We ran PET-OMat-S (machine-learned potential) on tetragonal W2HfGe3Si3 (space group I4mm, No. 107) and found that its V/N is 15 Å³ per atom.
When cubic Co4TiNb (space group F-43m, No. 216) is calculated with SevenNet-0 (machine-learned potential), the aggregate compressional wave velocity V_P is 5.683 km/s, the aggregate shear-wave velocity V_S is 2.564 km/s and the elastic Debye temperature θ_D is 370.7 K.
When MgGd4Co (space group F-43m) is calculated with PBE+U, the largest single-site spin moment (m_max) is 7.080 μB.
We ran PET-OMat-S (machine-learned potential) on monoclinic Sn3Ge3SeS2Te3 (space group Cm, No. 8) (remark: doubtful: it includes the strain energy of another functional's geometry) and found that its formation energy is -0.2 eV/atom.
When monoclinic Bi4AsO4I (space group C2/m, No. 12) is calculated with PBEsol+D3(BJ), the V/N is 19 Å³ per atom.
We ran PBE on orthorhombic In2Sc2YN5 (space group Imm2, No. 44) and found that its formation energy is -0.9 eV/atom.
When orthorhombic VMoN2 (space group Pmm2, No. 25) is calculated with PBEsol, the calculated energy gap is 0.0 eV.
We ran PET-OMAD-S (machine-learned potential) on trigonal Hg3STe2 (space group P3m1, No. 156) (-0.75% [0001] uniaxial strain) (remark: without LO-TO splitting) and found that its highest optical phonon frequency at Γ is 240 1/cm.
We ran PBEsol on alpha-GaN (-1% [0001] uniaxial strain) and found that its V/N is 11 Å³ per atom. As measured, unstrained GaN (P63mc) has a volume of 11.52 Å³/atom (diffraction).
We ran PBE+U on LiZnVF6 (space group P42nm) and found that its magnetic moment per atom is 0.2 μB/atom.
When orthorhombic In2SeS (space group Pmn2_1, No. 31) is calculated with HSE06@PBE, the calculated direct gap E_g,dir is 2.222 eV.
When tetragonal Sn2BiNaO6 (space group P4mm, No. 99) (fixed NaBiTi2O6 cell) is calculated with PBE, the wavenumber of the lowest-lying optical phonon at the Brillouin zone centre (negative if imaginary) is -76.29 1/cm, the average ε_∞ is 4.798, the direction-averaged n(0) is 2.191 and the extraordinary minus ordinary refractive index is -0.043.
When hexagonal Ni7Y3C2 (space group P6_3/mmc, No. 194) is calculated with PBE, the largest single-site spin moment (m_max) is 0.000 μB.
When rock-salt AgBr (space group Fm-3m) (+1% biaxial strain in the (111) plane) is calculated with r²SCAN, the wavenumber of the lowest-lying optical phonon at the Brillouin zone centre (negative if imaginary) is 77.65 1/cm.
When zinc-blende CdTe (+1% [111] uniaxial strain) is calculated with PBE, the V/N is 36 Å³ per atom. As measured, unstrained CdTe (F-43m) has a volume of 34.01 Å³/atom (diffraction).
When monoclinic CaBa2B2O6 (space group C2/m, No. 12) (biaxially strained by -3% in the (001) plane) is calculated with PBEsol, the longest center-to-vertex distance in the O coordination polyhedron is 1.386 Å and the (001) out-of-plane strain is 3.763 %.
When orthorhombic WHfO5 (space group Pmn2_1, No. 31) (-3.6% [100] uniaxial strain) is calculated with PBE, the unit-cell edge length a is 3.722 Å, the lattice parameter b is 3.952 Å, the unit cell dimension c is 13.62 Å, the crystal density is 7.329 g/cm³, the mean nearest-neighbour distance is 1.897 Å and the smallest first-neighbour distance of tungsten is 1.777 Å.
When rhombohedral Ba2SbTaO6 (space group R-3, No. 148) is calculated with PBEsol, the crystal density is 7.391 g/cm³, the mean nearest-neighbour distance is 2.164 Å, the unit-cell edge length a is 6.011 Å, the unit cell dimension c is 14.50 Å and the mean Sb-site bond distance (CN = 6) is 2.281 Å.
When hexagonal W2SSe3 (space group P-6m2, No. 187) (uniaxially strained by -3% along [11-20], zero transverse strain) is calculated with PBE+D3(BJ), the mean nearest-neighbour distance is 2.479 Å, the smallest first-neighbour distance of sulfur is 2.403 Å and the longest center-to-vertex distance in the S coordination polyhedron is 2.422 Å.
We ran HSE06+D4 on hexagonal Ca2Cl3Br (space group P-6m2, No. 187) and found that its calculated direct gap E_g,dir is 5.226 eV.
When ZnSnS2 (space group R3m) is calculated with rev-vdW-DF2, the crystal density is 4.158 g/cm³, the mean nearest-neighbour distance is 2.438 Å, the unit-cell edge length a is 3.838 Å, the unit cell dimension c is 23.31 Å and the mean Zn-site bond distance (CN = 3) is 2.261 Å.
When orthorhombic V2SrLi2O7 (space group Cmcm, No. 63) is calculated with PBE+U, the magnetic moment per atom is 0.0 μB/atom.
When Sr3Bi2O8 (space group R-3m) is calculated with WC, the wavenumber of the lowest-lying optical phonon at the Brillouin zone centre (negative if imaginary) is -139.1 1/cm.
When NiPt (space group Pm-3m) is calculated with PBEsol, the V/N is 13 Å³ per atom.
When orthorhombic ZnCd3Te2Se2 (space group Amm2, No. 38) (-2.4% [001] uniaxial strain) is calculated with r²SCAN, the calculated direct gap E_g,dir is 0.957 eV.
When cubic BaBrI (space group F-43m, No. 216) (at p = 2 GPa) is calculated with HSE06, the calculated direct gap E_g,dir is 5.183 eV. When BaBrI (Pnma) at ambient pressure is measured, the optical gap is 5.35 eV (exciton peak in VUV luminescence excitation spectrum).
When monoclinic InSc4YN6 (space group C2/m, No. 12) is calculated with PBE, the calculated energy gap is 0.8 eV.
We ran rev-vdW-DF2 on monoclinic MnPS3 (space group C2/m, No. 12) (uniaxially strained by +2.25% along [010], zero transverse strain) and found that its largest single-site spin moment (m_max) is 4.175 μB, its E_strained − E_unstrained is 2.737 meV/atom and its uniaxial stress σ (positive in tension) is 2.112 GPa. When unstrained MnPS3 (monoclinic layered, antiferromagnetic, C2/m) is measured, the ordered moment is 4.43 μB (for Mn, neutron powder diffraction).
We ran PBEsol on wurtzite GaP (space group P63mc) and found that its crystal density is 4.163 g/cm³, its mean nearest-neighbour distance is 2.351 Å, its unit-cell edge length a is 3.832 Å, its unit cell dimension c is 6.316 Å and its mean P-site bond distance (CN = 4) is 2.354 Å. As measured, GaP (P63mc) has a = 3.839, c = 6.34 Å (nanostructure, powder X-ray diffraction). As measured, GaP (zincblende, F-43m) has a density of 4.13 g/cm³ (300 K).
When cubic GaCa2Li (space group Fm-3m, No. 225) is calculated with PBEsol, the bulk elastic modulus is 31 GPa.
When 10H-ZnS (space group P6_3mc, No. 186) (+4.5% [0001] uniaxial strain) is calculated with PBE, the V/N is 21 Å³ per atom. Experimentally, unstrained ZnS (10-layer polytype, P63mc) has a volume of 19.76 Å³/atom (diffraction).
We ran PBE on tetragonal Pb5SSeTe3 (space group I4mm, No. 107) (-1.6% [001] uniaxial strain) and found that its ⟨ε_⊥⟩ is 0.137 %.